DFT results

K2HOBr(0 1 0) slab in P21/m, 4.2 Å thick layer
functional: DFT (LDA)
computed smallest direct gap: 3.299 eV

Bi2O2Se (bismuth oxyselenide) in C2/c
functional: HISS+SOC
computed smallest direct gap: 2.169 eV

BaSrCdAs2(1 0 0) slab in Cmc21, 4.5 Å thick layer
functional: DFT (r2SCAN)
computed smallest direct gap: 1.147 eV

Pb2SeTe in I41/amd, (100) surface, 9.4 Å film
functional: HISS
computed smallest direct gap: 1.145 eV
measured: bulk PbSe0.5Te0.5 (alloy, Fm-3m): band gap = 0.3 eV (300 K, optical gap)